{"formula": "GeSiO4", "sg": "Cmmm", "xc": "CHGNet 0.3.0 (machine-learned potential)", "volume [Å³ per atom]": 8.9}
{"formula": "ordered Hf0.8Zr0.2N", "sg": "No. 166", "xc": "revTPSS", "remark": "doubtful: it includes the strain energy of another functional's geometry", "formation energy [eV per atom]": -1.86}
{"formula": "Mn3Sn", "sg": "P63/mmc", "case": "+0.5% biaxial strain in the (0001) plane", "xc": "GGA-PBE", "net magnetic moment [μB per atom]": 1.31}
{"formula": "Au1 Pd1 Sn8", "sg": "No. 21", "xc": "GGA-PBE", "longest distance from Au to its first shell of neighbours [Å]": 2.932}
{"formula": "K1 Li1 Nb2 O6", "sg": "No. 146", "xc": "GGA-PBEsol", "mean electron effective mass [electron masses]": 1.07}
{"formula": "As1 Ca2 Hg2 Sb1", "sg": "No. 99", "xc": "GGA-PBE", "formation energy [eV per atom]": -0.54}
{"formula": "Al1 B7 P8", "sg": "No. 25", "xc": "LDA", "remark": "doubtful: it includes the strain energy of another functional's geometry", "formation energy [eV per atom]": 0.19}
{"formula": "Al1 In1 O3", "sg": "No. 194", "xc": "LDA", "volume [Å³ per atom]": 10.7}
{"formula": "Al2 Cu1", "sg": "No. 139", "case": "ε_biax = +1.2% in the (001) plane", "measured": "unstrained Al2 Cu1 (Al2 Cu1 type, I4/mcm): band gap = 0 eV (a metal, no gap)", "xc": "rev-vdW-DF2", "theoretical band gap [eV]": 0.00}
{"formula": "InLiO", "sg": "P4/mmm", "xc": "SevenNet-0 (machine-learned potential)", "lowest optical phonon at the zone centre (negative if imaginary) [cm⁻¹]": 80.32}
{"formula": "Hf1 O8 Si3", "sg": "No. 156", "xc": "GGA-PBEsol", "formation energy [eV per atom]": -2.79}
{"formula": "cubic perovskite PbSnO3", "case": "external pressure of 5 GPa", "xc": "GGA-PBEsol", "bulk modulus [GPa]": 187}
{"formula": "Ag1 Cr1 S1 Se1", "sg": "No. 160", "xc": "GGA-PBEsol", "largest spin moment on one atom [μB]": 2.821}
{"formula": "ordered Mg0.5Zn0.5O", "sg": "No. 160", "case": "ε_biax = -0.75% in the (10-10) plane", "xc": "GGA-PBEsol", "remark": "without LO-TO splitting", "highest zone-center phonon frequency [cm⁻¹]": 548}
{"formula": "N6 Nb5 Ta1", "sg": "No. 44", "case": "-3% uniaxial deformation along [001]", "xc": "r²SCAN", "volume [Å³ per atom]": 10.7}
{"formula": "face-centered cubic Ag", "measured": "volume = 16.87 Å³/atom (diffraction)", "xc": "GGA-PBEsol", "volume [Å³ per atom]": 16.6}